| Formula | Space group | System | observed | Functional | Remark | Result |
|---|---|---|---|---|---|---|
| Y3InAlN5 | Cm | on the lattice of Sc3InAlN5 | - | r2SCAN | - | ⟨dNN⟩ 2.113 Å; ⟨d⟩ from the Y site to its 6 NNs 2.271 Å |
| BaPbZr₂O₆ | Pmm2 | -2% biaxial strain in the (001) plane | - | mBJ | - | theoretical smallest direct gap 4.491 eV |
| Hf₃CrC₂N₂ | P4mm | -1% biaxial strain in the (001) plane | - | PBE | - | out-of-plane strain ε⊥ for the (001) orientation 0.391 % |
| ordered AlP₀.₅As₀.₅ | R3m | -1.5% uniaxial strain along [0001] | - | PBEsol | - | energy relative to the unstrained structure 2.099 meV per atom; uniaxial tensile stress (negative in compression) -2.032 GPa |
| TaMoIr2 | P4/mmm | - | - | MACE-MPA-0 (machine-learned potential) | - | frequency of the lowest Γ-point optical mode (negative values denote imaginary frequencies) 67.40 cm⁻¹ |
| cubic perovskite CaVO₃ | - | - | - | PBE | doubtful | maximum local spin moment 0.000 μB; near-EF spin polarization 8.22 % |
| BaLiTeF | P4/nmm | -2.4% biaxial strain in the (110) plane | - | PET-MAD-S 1.6 (machine-learned potential) | - | atomic volume 24.0 Å³ per atom |
| CoAl₂ | Fddd | - | - | PW91 | doubtful: it includes the strain energy of another functional's geometry | formation energy from the elements -0.46 eV atom⁻¹ |
| CsHSO4 | P21/c | -2.4% uniaxial strain along [100] | CsHSO4 (P21/c): a = 8.214, b = 5.809, c = 10.984 Å (296 K, X-ray diffraction, on the paper's own axes); unstrained CsHSO4 (P21/c): density 3.35 g/cm³ | PBEsol | - | a-axis length 7.988 Å; b 5.872 Å; lattice parameter c 10.98 Å; crystallographic density Dx 3.404 g/cm³; ⟨dNN⟩ 1.566 Å; minimum first-shell distance around H 1.077 Å |
| Ag₃Cl₂Br | I4/mmm | - | - | GFN1-xTB (tight binding) | without LO-TO splitting | maximum zone-center phonon frequency (no LO-TO splitting) 191 cm⁻¹ |
| orthorhombic Ta₃N₅ | - | -2.4% biaxial strain in the (001) plane | - | LDA | - | electron effective mass 0.34 m_e |
| Ti₃Ni₃Ga₂B | Amm2 | - | - | PBE | doubtful: it includes the strain energy of another functional's geometry | formation energy from the elements -0.34 eV atom⁻¹ |
| BiFeTa₂O₈ | Cm | +2% uniaxial strain along [010], other dimensions held | - | PBEsol | - | theoretical E_gap 0.16 eV |
| TiCrO₃ | R32 | +3% biaxial strain in the (0001) plane | - | SevenNet-l3i5 (machine-learned potential) | - | energy relative to the unstrained structure 14.61 meV per atom; average in-plane normal stress (+ tensile, − compressive) 7.284 GPa |
| BaPI | Cc | +2.4% biaxial strain in the (100) plane | - | PBEsol | - | atomic volume 35.5 Å³ per atom |
| HfSiO₄ | Cmmm | - | HfSiO4 (amorphous): band gap 6.0 eV | HSE06 | - | theoretical E_gap 3.56 eV |
| MnP-type FeAs | Pnma | at 20 GPa | - | r2SCAN | doubtful | electronic density of states near the Fermi level (within about 0.2 eV) 0.089 states/eV per atom |
| Al₃AsSe₃ | R3m | - | - | rSCAN | - | theoretical E_gap 0.00 eV |
| MoSTe | - | atomically thin sheet, +2% uniaxial strain along a shortest lattice vector | - | HSE06@PBE | doubtful | ionization potential 5.97 eV |
| ordered Zr₀.₇₅Ti₀.₂₅Fe₂ | R3m | - | - | PBE | - | magnetization M 1.01 μB per atom |
| ordered GeTe₀.₅Se₀.₅ | Pmc2₁ | -2.4% uniaxial strain along [100] | - | rev-vdW-DF2 | - | uniaxial tensile stress (negative in compression) -1.041 GPa |
| ordered Mg₀.₄Zn₀.₆O | Imm2 | - | - | AM05 | - | formation energy from the elements -1.90 eV atom⁻¹ |
| Cu₆AlSn | Pmm2 | -1.5% uniaxial strain along [001] | - | SevenNet-0 (machine-learned potential) | - | atomic volume 13.4 Å³ per atom |
| Cs3CeBr6 | Fm-3m | at 1.5 GPa | - | PBE | - | atomic volume 46.5 Å³ per atom |
| Sn2GePb | Pm | - | - | PBE | - | atomic volume 34.7 Å³ per atom |
| MgO | Fm-3m | at 3 GPa | - | PBE | - | electron effective mass 0.35 m_e |
| ordered Cs₀.₇₅Rb₀.₂₅F | Cmmm | +1.5% uniaxial strain along [100] | - | PBE0@PBE | - | theoretical E_gap 7.97 eV |
| Sr2HfSnO6 | I4/m | -1% biaxial strain in the (001) plane | - | SevenNet-0 (machine-learned potential) | - | atomic volume 13.7 Å³ per atom |
| ordered Ga₀.₂Al₀.₈P | I4̄m2 | - | - | PBE | - | frequency of the lowest Γ-point optical mode (negative values denote imaginary frequencies) 87.22 cm⁻¹; one-third of the trace of the high-frequency dielectric tensor 8.609; directionally averaged long-wavelength refractive index 2.934 |
| tau-AlMn | - | - | - | PBE | - | magnetization M 1.17 μB per atom |
| TiSnTe4 | P2/m | - | - | PBE | - | electronic density of states near the Fermi level (within about 0.2 eV) 0.502 states/eV per atom |
| Pb₂SnTiO₆ | P4mm | - | - | r2SCAN | - | mh* (harmonic average over directions) 0.665 m_e |